{"formula": "Ge2As2Te5", "sg": "P-3m1", "xc": "rev-vdW-DF2", "lattice constant a [Å]": 4.154, "lattice constant c [Å]": 16.64, "density [g/cm³]": 6.233, "mean distance to the nearest neighbour [Å]": 2.916, "shortest distance from As to its first shell of neighbours [Å]": 2.861, "longest distance from As to its first shell of neighbours [Å]": 3.032, "measured": "a = 4.084, c = 17.01 Å (trigonal), density = 6.3 g/cm³ (trigonal, X-ray density)"}
{"formula": "ordered W0.25Mo0.75O3", "sg": "Pm", "case": "+1% equibiaxial strain in (001)", "xc": "rev-vdW-DF2", "lattice constant a [Å]": 3.908, "lattice constant b [Å]": 3.759, "lattice constant c [Å]": 13.95, "density [g/cm³]": 5.380, "mean distance to the nearest neighbour [Å]": 1.781, "shortest distance from Mo to its first shell of neighbours [Å]": 1.681}
{"formula": "AlB2-type vanadium diboride", "case": "-2% equibiaxial strain in (0001)", "xc": "DFT-PBE", "lattice constant a [Å]": 2.937, "lattice constant c [Å]": 3.062, "density [g/cm³]": 5.270, "mean distance to the nearest neighbour [Å]": 1.892, "shortest distance from B to its first shell of neighbours [Å]": 1.695, "longest distance from B to its first shell of neighbours [Å]": 1.695, "measured": "unstrained VB2 (AlB2 type, P6/mmm): density = 5.1 g/cm³ (X-ray density); unstrained VB2 (P6/mmm): a = 3.006, c = 3.056 Å"}
{"formula": "PdTiSi2", "sg": "Pmc21", "case": "-0.5% equibiaxial strain in (100)", "xc": "DFT-PBEsol", "lattice constant a [Å]": 3.752, "lattice constant b [Å]": 4.742, "lattice constant c [Å]": 6.509, "density [g/cm³]": 6.036, "mean distance to the nearest neighbour [Å]": 2.437, "shortest distance from Pd to its first shell of neighbours [Å]": 2.432}
{"formula": "Fe4NiCo3", "sg": "Im-3m", "xc": "DFT-PBE", "lattice constant a [Å]": 5.691, "density [g/cm³]": 8.268, "mean distance to the nearest neighbour [Å]": 2.464, "shortest distance from Co to its first shell of neighbours [Å]": 2.464, "longest distance from Co to its first shell of neighbours [Å]": 2.464}
{"formula": "OsLiBa2O6", "sg": "Fm-3m", "case": "-0.75% equibiaxial strain in (111)", "xc": "DFT-PBE", "lattice constant a [Å]": 8.170, "density [g/cm³]": 6.916, "mean distance to the nearest neighbour [Å]": 2.132, "shortest distance from O to its first shell of neighbours [Å]": 1.913, "longest distance from O to its first shell of neighbours [Å]": 1.913, "strain normal to the (111) plane [%]": 0.416, "measured": "unstrained OsLiBa2O6 (Fm-3m): a = 8.079 Å (10 K, time-of-flight neutron powder diffraction)"}
{"formula": "PbSnSi2O8", "sg": "Imm2", "case": "under 5 GPa pressure", "xc": "DFT-PBEsol", "lattice constant a [Å]": 6.349, "lattice constant b [Å]": 6.437, "lattice constant c [Å]": 5.997, "density [g/cm³]": 6.912, "mean distance to the nearest neighbour [Å]": 1.808}
{"formula": "beta-YPS", "case": "-0.8% uniaxial deformation along [001]", "xc": "DFT-PBE", "lattice constant a [Å]": 6.927, "lattice constant b [Å]": 9.094, "lattice constant c [Å]": 4.743, "density [g/cm³]": 3.930, "mean distance to the nearest neighbour [Å]": 1.755, "shortest distance from O to its first shell of neighbours [Å]": 1.638, "measured": "Y2Si2O7 (C2/m): a = 6.9, b = 8.98, c = 4.72 Å (on the paper's own axes); unstrained Y2Si2O7 (keiviite, monoclinic, thortveitite group, C2/m): density = 4.05 g/cm³"}
{"formula": "NiPtCo2Si4", "sg": "Pm", "xc": "DFT-PBEsol", "lattice constant a [Å]": 5.158, "lattice constant b [Å]": 3.333, "lattice constant c [Å]": 5.766, "density [g/cm³]": 8.107, "mean distance to the nearest neighbour [Å]": 2.281, "β of the conventional cell [°]": 90.58}
{"formula": "potassium hexabromostannate(IV)", "sg": "Fm-3m", "case": "under 2 GPa pressure", "xc": "DFT (LDA)", "lattice constant a [Å]": 10.01, "density [g/cm³]": 4.482, "mean distance to the nearest neighbour [Å]": 2.784, "mean distance from the Sn site to its 6 nearest neighbours [Å]": 2.568, "measured": "K2SnBr6 (K2PtCl6 type, Fm-3m) at ambient pressure: a = 10.48 Å; K2SnBr6 (phase not stated) at ambient pressure: density = 3.783 g/cm³"}
{"formula": "LiBiO2", "sg": "R-3m", "xc": "DFT-PBE", "lattice constant a [Å]": 3.470, "lattice constant c [Å]": 15.88, "density [g/cm³]": 7.457, "mean distance to the nearest neighbour [Å]": 2.389}
{"formula": "Ti3WO8", "sg": "C222", "case": "+3% equibiaxial strain in (010)", "xc": "DFT-PBEsol", "lattice constant a [Å]": 5.603, "lattice constant b [Å]": 9.036, "lattice constant c [Å]": 5.606, "density [g/cm³]": 5.329, "mean distance to the nearest neighbour [Å]": 1.950, "shortest distance from O to its first shell of neighbours [Å]": 1.923}
{"formula": "dilithium hexafluorozirconate", "sg": "P-31m", "xc": "DFT-PBEsol", "lattice constant a [Å]": 4.973, "lattice constant c [Å]": 4.637, "density [g/cm³]": 3.663, "mean distance to the nearest neighbour [Å]": 2.018, "shortest distance from F to its first shell of neighbours [Å]": 2.017, "longest distance from F to its first shell of neighbours [Å]": 2.018, "measured": "a = 4.97, c = 4.66 Å"}
{"formula": "Ge2PBr", "case": "2D slab", "xc": "DFT-PBE", "lattice constant a [Å]": 3.780, "lattice constant b [Å]": 4.611, "mean distance to the nearest neighbour [Å]": 2.505, "height between the outermost atoms [Å]": 8.652, "shortest distance from Ge to its first shell of neighbours [Å]": 2.422, "longest distance from Ge to its first shell of neighbours [Å]": 2.969}
{"formula": "V4CuCaO12", "sg": "P-1", "case": "-1.5% equibiaxial strain in (001)", "xc": "DFT-PBE", "lattice constant a [Å]": 5.344, "lattice constant b [Å]": 6.904, "lattice constant c [Å]": 7.284, "density [g/cm³]": 3.383, "mean distance to the nearest neighbour [Å]": 1.762, "shortest distance from O to its first shell of neighbours [Å]": 1.634}
{"formula": "PtPdSi2", "sg": "Pmc21", "xc": "DFT (LDA)", "lattice constant a [Å]": 3.546, "lattice constant b [Å]": 5.946, "lattice constant c [Å]": 5.521, "density [g/cm³]": 10.20, "mean distance to the nearest neighbour [Å]": 2.413}
{"formula": "LuBiAl2O6", "sg": "P4/mmm", "case": "at 2.5 GPa", "xc": "DFT-PBE", "lattice constant a [Å]": 5.267, "lattice constant c [Å]": 3.713, "density [g/cm³]": 8.607, "mean distance to the nearest neighbour [Å]": 2.010}
{"formula": "MgBaNa2P2O8", "sg": "P-3", "xc": "DFT-PBE", "lattice constant a [Å]": 5.352, "lattice constant c [Å]": 7.069, "density [g/cm³]": 3.764, "mean distance to the nearest neighbour [Å]": 1.805, "shortest distance from O to its first shell of neighbours [Å]": 1.538, "longest distance from O to its first shell of neighbours [Å]": 1.562, "measured": "a = 5.304, c = 6.992 Å (diffraction)"}
{"formula": "PtSeTe", "sg": "P3m1", "case": "-1.2% uniaxial deformation along [11-20]", "xc": "DFT-PBEsol", "lattice constant a [Å]": 3.915, "lattice constant c [Å]": 4.962, "density [g/cm³]": 10.21, "mean distance to the nearest neighbour [Å]": 2.592, "shortest distance from Te to its first shell of neighbours [Å]": 2.641, "longest distance from Te to its first shell of neighbours [Å]": 2.648}
{"formula": "Sc4In3N7", "sg": "R-3m", "case": "R-3m order with 14% unlike pairs", "xc": "DFT-PBE", "lattice constant a [Å]": 3.257, "lattice constant c [Å]": 55.63, "density [g/cm³]": 6.066, "mean distance to the nearest neighbour [Å]": 2.292}
{"formula": "NaLiO", "sg": "P4/nmm", "case": "-1.6% equibiaxial strain in (001)", "xc": "DFT-PBEsol", "lattice constant a [Å]": 3.310, "lattice constant c [Å]": 5.405, "density [g/cm³]": 2.576, "mean distance to the nearest neighbour [Å]": 2.116, "shortest distance from Na to its first shell of neighbours [Å]": 2.387, "longest distance from Na to its first shell of neighbours [Å]": 3.018}
{"formula": "ZnMgY4Se8", "sg": "F-43m", "xc": "DFT-PBE", "lattice constant a [Å]": 11.61, "density [g/cm³]": 4.577, "mean distance to the nearest neighbour [Å]": 2.654, "shortest distance from Mg to its first shell of neighbours [Å]": 2.603, "longest distance from Mg to its first shell of neighbours [Å]": 2.603}
{"formula": "VTi3Hf2N6", "sg": "Cm", "case": "+1.5% uniaxial deformation along [001]", "xc": "DFT-PBEsol", "lattice constant a [Å]": 13.28, "lattice constant b [Å]": 3.033, "lattice constant c [Å]": 6.168, "density [g/cm³]": 8.745, "mean distance to the nearest neighbour [Å]": 2.085, "shortest distance from Hf to its first shell of neighbours [Å]": 2.092}
{"formula": "Hf2Zr5N7", "sg": "C2/m", "xc": "DFT-PBEsol", "lattice constant a [Å]": 10.66, "lattice constant b [Å]": 3.206, "lattice constant c [Å]": 9.615, "density [g/cm³]": 9.259, "mean distance to the nearest neighbour [Å]": 2.247, "β of the conventional cell [°]": 95.78}